Calculated properties

| Formula | Symmetry | System | Method | Remark | Result | lab value |
|---|---|---|---|---|---|---|
| H2MnO2 | C2/m | neutral interstitial hydrogen, supercell of 30 atoms | HSEsol | doubtful | net spin moment of the cell 0.249 μB; largest spin moment on one atom 4.595 μB | - |
| rock-salt zirconium monocarbide | Fm-3m | - | r²SCAN | - | density of states within about 0.4 eV of the Fermi level 0.140 states/eV per atom; shear modulus (Hill average) 171.3 GPa; Young's modulus (Hill average) 411.9 GPa; elastic constant C11 471.0 GPa; elastic constant C12 110.7 GPa; elastic constant C44 165.6 GPa | shear modulus = 162 GPa (298 K), Young's modulus = 400 GPa (298 K), C11 = 470 GPa (roughly, at room temperature, from phonon dispersion curves), C12 = 98.7 GPa (single crystal, 298 K, carbon-deficient, ZrC0.89 to ZrC0.94), C44 = 159.3 GPa (cubic, single crystal, 298 K) |
| Ag3Pt | Pm-3m | - | GGA-PBEsol | - | lattice constant a 4.011 Å; density 13.35 g/cm³; mean distance to the nearest neighbour 2.836 Å; shortest distance between two atoms 2.836 Å | - |
| ordered Sc0.25Al0.75N | Pm-3m | - | r²SCAN | - | volume 9 Å³ per atom | - |
| Mg2SnGeO6 | R3 | - | MACE-MPA-0 (machine-learned potential) | - | formation energy -2.2 eV per atom | - |
| beta-GaS | P63/mmc | sheet, 4 layers | DFT-LDA | - | cleavage energy 0.2 J/m² | - |
| LiScCoH5 | P4/nmm | hafnium on the scandium site, 1 of 4 replaced | GGA-PBE | - | lattice constant a 4.498 Å; lattice constant c 6.607 Å; mean distance from the doped site to its 8 nearest neighbours 2.150 Å; change in volume per atom 0.025 % | - |
| Cd2Zn2SiGeS8 | C2/m | - | HSE03 | - | theoretical band gap 0.7 eV | - |
| RhTaO4 | I41md | (110) surface plane, 9.5 Å thick film | r²SCAN | - | electron affinity 6.0 eV | - |
| MnP-type palladium monosilicide | Pnma | (010) surface plane, 10.4 Å thick film | GGA-PBEsol | - | work function 4.8 eV | - |
| malayaite (CaSnSiO5) | - | gallium on the silicon site, 1 of 4 replaced | GGA-PBEsol | - | net spin moment of the cell 1 μB; largest spin moment on one atom 0.158 μB | - |
| CuPt-ordered In0.5Ga0.5P | R3m | - | WC | - | theoretical widest gap near the Fermi level 0.461 eV; theoretical gap between filled and empty levels 0.461 eV | band gap = 1.8 eV (spontaneously ordered sample, approximate value) |
| Na4HgP2 | R-3m | As substituting for P, 1 in 8 | HSE | - | theoretical widest gap near the Fermi level 1.577 eV; theoretical gap between filled and empty levels 1.577 eV | - |
| SnSSe | C2/m | 2D sheet, 3L | PBE+D3(BJ) | - | ionization potential 6.1 eV | - |
| chromium trifluoride (CrF3) | R-3c | - | SCAN | - | largest spin moment on one atom 2.838 μB | ordered moment = 3 μB (for Cr, 4.2 K) |
| ordered InAs0.5Sb0.5 | P3m1 | (11-20) surface plane, 4.4 Å thick film | GGA-PBEsol | - | surface energy 0.4 J/m² | - |
| ThScAs2 | P4/mmm | - | LDA (VWN) | doubtful | density of states within about 0.4 eV of the Fermi level 0.505 states/eV per atom | - |
| ScIn2AlO6 | R3 | - | LDA (VWN) | doubtful | hole mass (harmonic mean over directions) 2.467 m_e | - |
| B2 RuTi | Pm-3m | - | SevenNet-0 (machine-learned potential) | - | volume 15 Å³ per atom | volume = 14.42 Å³/atom (diffraction) |
| LuNi4P2 | P42/mnm | (001) surface, 8.9 Å film | MACE-MPA-0 (machine-learned potential) | - | surface energy 1.8 J/m² | - |
| C15 SrIr2 | - | gold on the iridium site, 1 of 16 replaced | GGA-PBE | doubtful | density of states within about 0.4 eV of the Fermi level 0.885 states/eV per atom | - |
| LiInO2 | I41/amd | (110) surface, 6.1 Å film | TPSS | - | ionization potential 5.4 eV | - |
| ordered Zr0.5Ti0.5N | R-3m | tungsten on the titanium site, 1 of 7 replaced | GGA-PBE | - | substitution energy 3.2 eV | - |
| Cd2SnS3 | P21/m | - | r²SCAN | - | theoretical band gap 0.3 eV | - |
| RbKH2In2B2P4O18 | P1 | - | GGA-PBE | - | formation energy -2.1 eV per atom | - |
| BaMn2P2 | I4/mmm | (101) surface, 10.8 Å film | vdW-DF-C09 | doubtful: it includes the strain energy of another functional's geometry | surface energy 1.7 J/m² | - |
| SnGeSi4N8 | Pm | - | GGA-PBE | - | lattice constant a 7.946 Å; lattice constant b 3.039 Å; lattice constant c 7.974 Å | - |
| SnGe2 | P-6m2 | neutral interstitial germanium, supercell of 36 atoms | HSE06+D3(BJ) | doubtful: the step to a band edge, which was taken from another method's bands, may not hold here | theoretical gap between filled and empty levels 0.000 eV | - |
| ordered PtGe0.5Si0.5 | P21/m | (010) surface plane, 3.7 Å thick film | DFT-LDA | - | density of states within about 0.2 eV of the Fermi level 0.644 states/eV per atom | - |
| MnP-type nickel monosilicide | Pnma | biaxially strained by -0.5% in the (001) plane | GGA-PBEsol | doubtful: differences from other cells or methods may come from unequal k-meshes, smearings or other settings | density of states within about 0.4 eV of the Fermi level 0.272 states/eV per atom | - |
| GaAl2As2P | Cm | (010) surface plane, 6.0 Å thick film | MS2 | - | theoretical band gap 0.6 eV | - |
| TiVO4 | Cmmm | (100) surface, 12.9 Å film | GGA-PBE | - | density of states within about 0.2 eV of the Fermi level 0.278 states/eV per atom; spin polarisation near the Fermi level 99.59 %; largest spin moment on one atom 0.944 μB | - |